DFT results

Within PBEsol, berlinite (AlPO4) (P3_121, No. 152) (lattice fixed to that of GaPO4) is found to have a static dielectric constant κ of 5. As measured, unstrained AlPO4 (P3121) has a static permittivity of 4.48 (single crystal, along c, clamped).

Within PBE+U, trigonal Cu2CoF6 (P-3m1, No. 164) is found to have a net magnetic moment μ of 0.6 μB per atom.

orthorhombic Ag5CuSn2 (Pmm2, No. 25) was studied in SevenNet-l3i5 (machine-learned potential), where its formation energy per atom equals 0.0 eV atom⁻¹.

KAl2Ga (F-43m) was studied in PET-MAD-S 1.6 (machine-learned potential), where its volume per atom equals 22 Å³/atom.

Within LDA, zinc-blende SiGe (F-43m) is found to have an arithmetic mean of the Voigt and Reuss shear moduli of 62.49 GPa, an E_Hill of 150.9 GPa, a C11 of 148.8 GPa, a C12 of 54.31 GPa and a C44 of 75.38 GPa.

Within MACE-MPA-0 (machine-learned potential), monoclinic Mg2TiB6 (C2/m, No. 12) is found to have a compression modulus of 198 GPa.

Within HSE06, triclinic CrBr2 (P-1, No. 2) is found to have a largest atomic spin magnetic moment of 3.725 μ_B.

cubic Ag2PtSn (F-43m, No. 216) was studied in MACE-MPA-0 (machine-learned potential), where its lowest zone-center optical phonon frequency (negative if imaginary) equals 79.41 cm⁻¹.

Cs4BiTaH12 (P-3m1) was studied in mBJ, where its computed VBM–CBM gap equals 0.0 eV.

Cs-I (uniaxially strained by -0.8% along [001]) was studied in vdW-DF2, where its volume per atom equals 85 Å³/atom. In experiments on unstrained Cs (Im-3m), the volume is 110.45 Å³/atom (5 K, diffraction).

SnSiGe2 (Fmm2) was studied in optB88-vdW, where its mean density of states in a window of roughly ±0.2 eV centred on EF equals 0.055 states/eV per atom.

cubic ScBiO3 (Pm-3m, No. 221) was studied in PBE, where its volume per atom equals 14 Å³/atom. In experiments on ScBiO3 (C2), the volume is 13.73 Å³/atom (diffraction).

Within PBE+D3(BJ), trigonal Se (P3_221, No. 154) (uniaxially strained by -1.5% along [1-100]) (remark: without LO-TO splitting) is found to have a highest-frequency Γ mode without LO–TO splitting of 202 cm⁻¹. As measured, unstrained Se (trigonal, P3121) has a highest zone-centre phonon of 237 cm⁻¹ (A1 Raman).

Within MACE-MPA-0 (machine-learned potential), Cs2LiBiBr6 (Fm-3m) (+0.5% uniaxial strain along [111]) is found to have an elastic strain energy of 0.060 meV atom⁻¹ and an applied uniaxial stress (σ > 0 for tension) of 0.104 GPa.

monoclinic In2Ga2AlP5 (C2, No. 5) (ordered variant in C2) was studied in HSE06, where its computed VBM–CBM gap equals 2.2 eV.

Within PBEsol, Zr2NbN3 (P-3m1) (-2% biaxial strain in the (0001) plane) is found to have a computed VBM–CBM gap of 0.0 eV.